Computed values

F8 N3 O5 Ti8 (No. 123) | DFT-r2SCAN | reflectance contrast between polarisations at 555 nm 7 points
BiAuO2 (P212121) | Meep, on r2SCAN with the gap of HSE06 | WGP extinction ratio at 248 nm 55.1 dB | TM transmittance of the wire-grid polarizer at 248 nm 40 %
Ag1 I2 Tl1 (No. 140) | a fit to the RPA's screening (on r2SCAN's bands) | screening parameter μ 1.20 Å⁻¹
CoNi2Ga7 (I4/mmm), (321) surface, no spin | DFT-r2SCAN | E_vac − EF 4.31 eV
Be1 Ge1 N2 (No. 33) | DFT-HSE06 | calculated direct gap Eg^dir 5.03 eV; vs expt.: Be1 Ge1 N2 (Pmc21): band gap = 4.9 eV (powder, diffuse reflectance)
Ag1 Au1 O4 Pt1 (No. 10) | DFT-r2SCAN | volume 16.1 Å^3/atom
MgMnGe2O6 (R3), start: HSE06 | G₀W₀@HSE06 | G₀W₀(HSE06) fundamental gap 5.16 eV | G0W0/HSE06 lowest spin-allowed direct bandgap 5.16 eV | energy separation between spin-up and spin-down conduction band minima from one-shot GW on HSE06 0.00 eV | valence band edge spin splitting (HSE06+G0W0) 0.00 eV
molybdenum(IV) oxide (No. 157) | DFT-HSE06 | static relative permittivity 13.2
Cd3 Ge2 Se2 Te3 (No. 160) | r2SCAN+rVV10 | E_form -0.38 eV per atom
Ge2SiTe3 (P3m1) | r2SCAN+rVV10 | E_form 0.05 eV per atom
GeIrS (P21/c), (001) surface | r2SCAN+rVV10 | surface energy per unit area 1.42 J/m2
Sc3Rh4Al (P4/nmm) | DFT-r2SCAN | E_form -1.10 eV per atom
Be1 Ge1 Li2 S4 (No. 20) | DFT-r2SCAN | maximum directional lattice thermal conductivity at room temperature from the Boltzmann transport equation with r2SCAN 5.85 W/mK
Cu5 Na1 S3 (No. 182) | r2SCAN+rVV10 | K0 59 GPa
Sn3Ta2O6 (P63/mcm) | r2SCAN+rVV10 | spectral width of the transparent region above the lowest plasmon frequency 0.43 eV | width of the energy window where the principal components of Re ε differ in sign 2.89 eV | chroma C* 1 | L* value 83 | CIE a* 0.00 | b* color value (+ yellow, − blue) 1
Ba1 O6 Te2 (No. 63) | r2SCAN+rVV10 | E_form -1.78 eV per atom